DFT results

Q: What does r2SCAN+D4 give for a two-dimensional crystal of Sb2SeTe2 (No. 166) (1-layer-thick film) (remark: doubtful)?
A: The electron affinity is 4.02 eV.

Task: estimate the DFT (LDA) result for the (10-10) facet of hexagonal close-packed ruthenium (4.6 Å thin film).
Answer: mean distance to the nearest neighbour 2.550 Å, distance between the film's outermost nuclei 2.805 Å and shortest distance between two atoms 2.550 Å

Q: What does DFT (PBE) give for an arsenic substitutional on tellurium (AsTe) (next to 3 Bi and 3 Sb) in a sheet of GeBiSbTe4 (25% As substitution) (remark: doubtful)?
A: The net spin moment of the cell is 0.219 μB and the largest spin moment on one atom is 0.027 μB.

Q: What does DFT (PBE) give for a neutral Mo vacancy in a sheet of MoW2S6 (36-atom cell)?
A: The ionization energy is 5.50 eV.

Task: estimate the rev-vdW-DF2 result for a two-dimensional crystal of Mo2S3Se (No. 8) (1-layer-thick film).
Answer: theoretical band gap 1.67 eV
When Mo2S3Se (alloy, P63/mmc) is measured, the optical gap is 1.79 eV (1 layer, photoluminescence).

Q: What does DFT (PBEsol) give for the aluminum scandium gallium nitride AlScGaN3 (No. 107)?
A: The lattice constant a is 3.043 Å, the lattice constant c is 12.61 Å, the density is 5.223 g/cm³, the mean distance to the nearest neighbour is 2.030 Å and the shortest distance between two atoms is 1.986 Å.

Task: estimate the PBE0@PBE result for a two-dimensional crystal of AlCl3 (aluminum chloride) (No. 12) (thickness of 5 layers).
Answer: theoretical band gap 7.40 eV

Task: estimate the PET-OMat-S (machine-learned potential) result for the (11-20) facet of cobalt platinum nickel silicide CoPt2NiSi2 (No. 160) (3.8 Å thin film).
Answer: surface energy 1.69 J/m2